Computed values

| Compound | Symmetry | System | Theory | Remark | Result | experiment |
|---|---|---|---|---|---|---|
| rutile TiO2/ZrO2 (110) superlattice | - | space group P-1, 2 cation layers alternating with 2, stress-free, rutile prototype axes with b ≥ a | r2SCAN+rVV10 | not checked against measurements | a 4.745 angstrom; b-axis lattice constant 4.754 angstrom; c lattice parameter 3.135 angstrom; cell volume divided by the number of formula units 35.35 Å^3; maximum deviation of the cell angles from 90° 1.6 deg | - |
| polar o-phase of HfO2 (Pca2₁) | - | (101) epitaxial film, in-plane biaxial strain +2% | PBEsol | not checked against measurements | lattice constant a 5.238 angstrom; b lattice parameter 5.118 angstrom; c-axis lattice constant 5.050 angstrom | - |
| polar Pca2₁ phase of HfO2 with 12.5 cat.% Al and compensating vacancies on 3.12% of O sites | - | (001) film, 0% epitaxial strain, one Hf28Al4O62 SQS supercell | r2SCAN | not checked against measurements; a more distorted form of the stress-free polar phase is lower | lattice constant a 5.278 angstrom; b lattice parameter 4.982 angstrom; c-axis lattice constant 5.047 angstrom | - |
| polar Pca2₁ phase of Hf0.5Zr0.5O2 with 6.25 cat.% B and compensating vacancies on 1.56% of O sites | - | stress-free, Hf15Zr15B2O63 SQS supercell, one configuration | LDA | not checked against measurements | lattice constant a 5.185 angstrom; b lattice parameter 5.013 angstrom; c-axis lattice constant 5.009 angstrom | - |
| tetragonal Ni2CaGe2 | I4/mmm | - | RPBE | - | a 4.1449 angstrom; c lattice constant 10.1247 angstrom | - |
| Sc-doped wurtzite AlN (16.7% of cations replaced), dopants in full columns along [0001] | - | fully relaxed Al40Sc8N48 supercell | r2SCAN+rVV10 | - | lattice constant a 3.181 angstrom; c-axis lattice constant 4.990 angstrom | - |
| polar Pca2₁ Hf0.5Zr0.5O2 with cation-site fractions of 6.25% In and 6.25% Ta | - | stress-free, Hf14Zr14In2Ta2O64 SQS supercell, one configuration | LDA | not checked against measurements | lattice constant a 5.198 angstrom; b lattice parameter 4.992 angstrom; c-axis lattice constant 5.015 angstrom | - |
| wurtzite Zn0.67Mg0.33O with In on 8.33% of the cation sites and compensating vacancies on 4.17% of the cation sites | - | stress-free, one quasi-random Zn26Mg16In4O48 cell | LDA | not checked against measurements | lattice constant a 3.292 angstrom; c-axis lattice constant 4.914 angstrom | - |
| perovskite GdScO3 | - | (001) film at -1% biaxial strain, space group P21/m, pseudocubic axes a ≤ b | r2SCAN+rVV10 | not checked against measurements | a 3.910 angstrom; b-axis lattice constant 3.910 angstrom; c lattice parameter 3.987 angstrom; cell volume divided by the number of formula units 60.87 Å^3; mean octahedron–anion–octahedron bond angle 141.2 deg; maximum deviation of the cell angles from 90° 2.9 deg | - |
| zinc blende GaN with Mg on 12.5% of the cation sites and Zr on 12.5% of the cation sites | - | stress-free, one quasi-random Ga36Mg6Zr6N48 cell | r2SCAN | not checked against measurements | lattice constant a 4.587 angstrom | - |
| wz-AlN with a cation-site La concentration of 4.17% | - | stress-free, Al46La2N48 SQS supercell, one configuration | PBEsol | not checked against measurements | lattice constant a 3.147 angstrom; c-axis lattice constant 5.037 angstrom | - |
| cubic ZnNiSb | F-43m | - | RPBE | - | a 6.016 angstrom | - |
| ZrNiAl-type RuHfP | - | - | PBEsol | the lattice has imaginary phonons at 295 K in one or more functionals | a 6.369 angstrom; c lattice constant 3.7532 angstrom | a = 6.414, c = 3.753 Å (powder X-ray diffraction) |
| polar orthorhombic (Pca21) ZrO2 with Ti on 6.25% of the cation sites | - | (111) film at -1% biaxial strain, one quasi-random Zr30Ti2O64 cell | LDA | not checked against measurements | lattice constant a 5.179 angstrom; b lattice parameter 4.974 angstrom; c-axis lattice constant 4.994 angstrom | - |
| polar orthorhombic (Pca21) HfO2 with Y on 12.5% of the cation sites and compensating vacancies on 3.12% of the O sites, with the dopants clustered on neighbouring sites | - | stress-free, Hf28Y4O62 cell | r2SCAN+rVV10 | not checked against measurements | lattice constant a 5.231 angstrom; b lattice parameter 5.066 angstrom; c-axis lattice constant 5.104 angstrom | - |
| wurtzite Al0.75Sc0.25N in which Mg replaces 6.25% of the cations and 2.08% of the N sites are left vacant for charge compensation | - | stress-free, Al33Sc12Mg3N47 SQS supercell, one configuration | LDA | not checked against measurements | lattice constant a 3.230 angstrom; c-axis lattice constant 4.929 angstrom | - |